Calculated properties

We ran DFT-r2SCAN on a neutral missing potassium atom (VK) in Pd₂KO₃ [R3̄m, no. 166] (24 atoms per supercell) (remark: doubtful) and found that its net μ_spin per cell is 0.484 Bohr magnetons and its highest spin moment of any atom is 0.108 Bohr magnetons.
When the (101̄0) TaBaS₃ surface [P6₃/mmc, no. 194] (film thickness 17.6 Å) is calculated with PET-OMat-S (machine-learned potential), the γ_surf is 0.16 J m⁻².
We ran AM05 on PdNiGeSi [Pmn21] and found that its near-Fermi-level density of states (DOS, window half-width ≈ 0.2 eV) is 0.275 states/eV per atom.
When a neutral missing oxygen atom (Va_O) in VNa₃O₄ [I4̄2m, no. 121] (+2.4% biaxial (001) strain, 32-atom supercell, elemental reference states) is calculated with DFT-PBEsol, the E_form is 5.05 eV.
When InSb is calculated with DFT-PBE (remark: doubtful), the GH is 13.73 GPa, the Young's modulus (Voigt–Reuss–Hill average) is 36.64 GPa, the elastic constant C11 is 50.24 GPa, the elastic constant C12 is 29.96 GPa, the elastic constant C44 is 16.83 GPa and the Hill-averaged Poisson ratio is 0.334. In experiments on InSb (F-43m), the shear modulus is 24.2 GPa (zincblende, isotropic polycrystal average), the Young's modulus is 61.9 GPa (zincblende, isotropic polycrystal average), the C11 is 69.18 GPa (zinc blende), the C12 is 37.35 GPa (zincblende, 298 K), the C44 is 30.2 GPa (single crystal, 300 K) and the Poisson's ratio is 0.298 (isotropic average of measured elastic constants).
When a 2D sheet of SnSb₂Te₄ [R3̄m, no. 166] (thickness 1 layer) is calculated with DFT-PBE, the IP is 4.89 eV.
When a neutral missing indium atom (VIn) (next to 4 P) in In₃P₂As [P3m1, no. 156] (24-atom host supercell, chemical potentials taken from the elemental phases) is calculated with revPBE+D3 (remark: doubtful: it includes the strain energy of another functional's geometry), the E_form is 3.86 eV.
When NaLiBaCa5N2 [Amm2] is calculated with DFT-PBEsol, the ρ_calc is 2.185 g/cm^3, the mean nearest-neighbour distance is 2.661 Å, the a-axis length is 6.267 Å, the b lattice parameter is 7.229 Å, the lattice constant c is 13.27 Å and the mean nearest-neighbour (NN) distance of barium for a coordination number of 2 is 2.765 Å.
We ran MACE-MPA-0 (machine-learned potential) on Y2Sc2AlN5 [Cm] and found that its bulk modulus is 159 GPa.
When the (010) surface of WMo3 [Immm] (8.9 Å film) is calculated with DFT (LDA), the near-Fermi-level density of states (DOS, window half-width ≈ 0.2 eV) is 0.895 states/eV per atom.
We ran DFT-r2SCAN on Al₃In₃SbP₂As₃ [P31m, no. 157] and found that its theoretical bandgap is 1.20 eV.
We ran DFT-PBEsol on the (010) SnIn₃ surface [Cm, no. 8] (film thickness 5.5 Å) and found that its theoretical bandgap is 0.00 eV. When bulk SnIn3 (I4/mmm) is measured, the band gap is 0 eV (a metal, no gap).
When Zn substituting for Li in LiBi [P4/mmm] (25% Zn) is calculated with DFT-PBEsol, the near-Fermi-level density of states (DOS, window half-width ≈ 0.4 eV) is 0.362 states/eV per atom.
When a neutral missing chlorine atom (VCl) in demicheleite-(Cl) (BiSCl) (24 atoms per supercell) is calculated with PBE+D3(BJ), the mean radial shift ⟨Δr⟩ of the defect's first neighbours (negative if inward) is -0.062 Å and the largest displacement magnitude among host-lattice atoms is 0.096 Å.
When RhCoAl2 [P4/mmm] is calculated with DFT-PBE (remark: without LO-TO splitting), the highest phonon wavenumber at q = 0 (without LO–TO splitting) is 410 cm⁻¹.
When BaSrZr2O6 [R3m] is calculated with PBE+U, the highest Γ-point phonon frequency of the simulation cell is 791.5 cm⁻¹.
When Zn₃Hg₂CdSe₃Te₃ [P31m, no. 157] is calculated with DFT-r2SCAN, the volume is 28.8 Å³ per atom.
When a sheet of NbW2S3Se3 [Cm] (1 layer) is calculated with PBE+D3(BJ), the cleavage energy is 0.61 J m⁻².
We ran r²SCAN+D3(BJ) on a sheet of γ-GaSe [R3m] (3 layers) and found that its cleavage energy is 0.26 J m⁻².
We ran DFT-PBE on the (110) PbAg surface [Pm3̄m, no. 221] (film thickness 7.8 Å) and found that its γ_surf is 0.40 J m⁻².
We ran DFT-r2SCAN on Sr₄SeS₃ [Pm3̄m, no. 221] and found that its ρ_calc is 3.832 g/cm^3, its mean nearest-neighbour distance is 3.054 Å, its a-axis length is 6.107 Å, its mean nearest-neighbour (NN) distance of selenium for a coordination number of 6 is 3.054 Å and its mean nearest-neighbour (NN) distance of sulfur for a coordination number of 6 is 3.054 Å.
When the (110) AlAs surface (film thickness 4.1 Å) is calculated with LAK, the IP is 5.94 eV. Experimentally, AlAs (F-43m) has an ionisation energy of 6 eV.
We ran DFT-PBEsol on ZrHf₂S₃Se₃ [P3m1, no. 156] (remark: doubtful: it includes the strain energy of another functional's geometry) and found that its ΔHf is -1.58 eV per atom.
When PbCs₂GeI₆ [Pmc2₁, no. 26] is calculated with DFT (LDA), the ΔHf is -1.24 eV per atom.